First-principles data

1. Ir3 Zn4 (R-3m, #166): r2SCAN+rVV10 V/N 14.6 Å³/atom
2. Ba1 O9 Sr2 Ti3 (P-3m1, #164), (0001)-plane biaxial strain: +2.4%: SevenNet-l3i5 (machine-learned potential) energy difference ΔE with respect to the unstrained lattice 14.58 meV atom⁻¹, half-trace of the in-plane stress tensor (compression negative) 7.577 GPa
3. As1 Cu1 N2 (P1, #1): PET-MAD-S 1.6 (machine-learned potential) E_f 0.56 eV per atom
4. KVSe2O8 (C2/m): SevenNet-l3i5 (machine-learned potential) lowest q = 0 optical phonon frequency ν_opt (minus sign if imaginary) 53.14 1/cm
5. Cr9 W4 (R-3m, #166), (0001)-plane biaxial strain: -1.6%: r2SCAN V/N 12.6 Å³/atom
6. Ge1 S4 Te1 (P2/m, #10): HSE06+D3(BJ) calculated E_g^dir 0.826 eV
7. Cu3 Ir2 Pt2 (C2/m, #12): PET-OMat-S (machine-learned potential) VRH shear modulus G 76.22 GPa, Hill-averaged Young's modulus 203.5 GPa, ν_VRH 0.335, polycrystalline longitudinal sound velocity 4.319 km/s, S-wave velocity of the polycrystalline material 2.151 km/s, elastic Debye temperature θ_D 298.8 K
8. Al1 Mo4 W1 (C2/m, #12), (001)-plane biaxial strain: +1%: LDA electronic DOS in a window of about ±0.2 eV centered on the Fermi energy 0.590 states/eV per atom
9. Cd1 Hg3 Mg1 S5 (R3m, #160), pressurized to 1.5 GPa: r2SCAN V/N 24.7 Å³/atom
10. Al6 La1 Mn1 (P4/mmm, #123): HSE06 (remark: doubtful) V/N 19.9 Å³/atom
11. Cd1 Te2 Zn1 (R3m, #160), (0001)-plane biaxial strain: -1%: optB88-vdW calculated bandgap 0.57 eV
12. Cs1 Fe2 P2 (I4/mmm, #139), lattice parameters set to CsFe2As2 values: PBEsol elastic Debye temperature θ_D 257.6 K
13. Hf3Pd (Pm-3n): SCAN (remark: doubtful: it includes the strain energy of another functional's geometry) E_f -0.35 eV per atom
14. Au3 Mg2 Rh1 Zn10 (Cm, #8): PBEsol E_f -0.22 eV per atom
15. In2 Pb1 (Fm-3m, #225): PBEsol average v_F 7.735 10⁵ m/s
16. As1 Rh1 Th1 (F-43m, #216): HSE06 calculated bandgap 1.24 eV
17. C15 ZrCo2: EAM (force field) (remark: without LO-TO splitting) maximum zone-center phonon frequency (no LO-TO splitting) 378 1/cm
18. Mg1 Sb4 Sn2 Zn1 (I-4, #82): PBEsol E_f -0.05 eV per atom
19. Hf2TiSiC4 (P3m1), P3m1 order with 40% unlike pairs: r2SCAN V/N 13.7 Å³/atom
20. alpha-Ti3AlC2, [1-100], [0001] shear strain component = +3%: PBEsol electronic DOS in a window of about ±0.4 eV centered on the Fermi energy 0.325 states/eV per atom, energy difference ΔE with respect to the unstrained lattice 4.350 meV atom⁻¹, τ_shear 3.744 GPa
21. TiSb (P213): PET-OMat-S (machine-learned potential) compression modulus 107 GPa
22. PbI4 (I-42m): HSE06+D3 calculated bandgap 1.80 eV
23. As4 Li2 Mg2 Sr3 (P-3m1, #164): HSE06 crystallographic density D_x 3.890 g/cm^3, mean nearest-neighbour distance 2.792 Å, unit-cell parameter a 4.445 Å, c-axis length 15.60 Å, avg. NN distance at the Li site (3 neighbors) 2.566 Å
24. Ni1 W3 (Pm-3n, #223): PET-OMat-S (machine-learned potential) E_f 0.14 eV per atom
25. 3R-Ta2CS2: OFR2 calculated bandgap 0.00 eV
26. Cu3 Ga2 Ni3 (Pmmm, #47): BEEF-vdW (remark: doubtful) electronic DOS in a window of about ±0.2 eV centered on the Fermi energy 0.386 states/eV per atom
27. Hf1 S7 Se1 Sn3 (R3m, #160): MACE-MPA-0 (machine-learned potential) second-order elastic constant C44 18.20 GPa, ν_VRH 0.246, polycrystalline longitudinal sound velocity 3.721 km/s, S-wave velocity of the polycrystalline material 2.159 km/s, elastic Debye temperature θ_D 245.7 K
28. Ca1 O3 Se1 (P2_1/c, #14): PBEsol E_f -1.98 eV per atom
29. As1 Au3 S4 (Pmn2_1, #31): HSE06 (remark: doubtful: it relaxed to a cell whose proportions differ from the given one's by over 8%) calculated bandgap 0.54 eV
30. Al3 Cu2 Ni1 (P4mm, #99): r2SCAN V/N 12.6 Å³/atom
31. C6H14N2 (P2_1/c, #14), (001)-plane biaxial strain: +1.5%: PET-MAD-S 1.6+D3(BJ) (machine-learned potential) V/N 7.7 Å³/atom [observed: unstrained C6H14N2 (P21/c): volume 8.56 Å³/atom (170 K, diffraction)]
32. ZrPtGe2 (P4/nmm): PBEsol E_f -0.71 eV per atom